Formula & Symmetry & Case & Method & Result & observed \\
\hline
Ni3Pb2S2 & R-3m & -2% biaxial strain in the (0001) plane & AM05+U & average volume per atom 15.8 Å³/atom & unstrained Ni3Pb2S2 (R-3m): volume = 17.51 Å³/atom (diffraction) \\
LuScTa₂O₈ & P2, no. 3 & -1.6% biaxial strain in the (001) plane & DFT (PBE) & a 4.841 Å; b-axis lattice constant 5.683 Å; c-axis lattice parameter 5.272 Å; density ρ 8.135 g/cc; average distance from each atom to its closest neighbor 1.971 Å; min. O–1NN distance 1.898 Å & - \\
aluminium diboride & P6/mmm, no. 191 & - & DFT (PBEsol) & a 2.999 Å; c-axis lattice parameter 3.263 Å; density ρ 3.175 g/cc; average distance from each atom to its closest neighbor 1.948 Å & a = 3.005, c = 3.253 Å (X-ray powder diffraction), density = 3.2 g/cm³ \\
WSeTe & - & atomically thin sheet & r2SCAN+rVV10 & CBM depth below vacuum 3.66 eV & - \\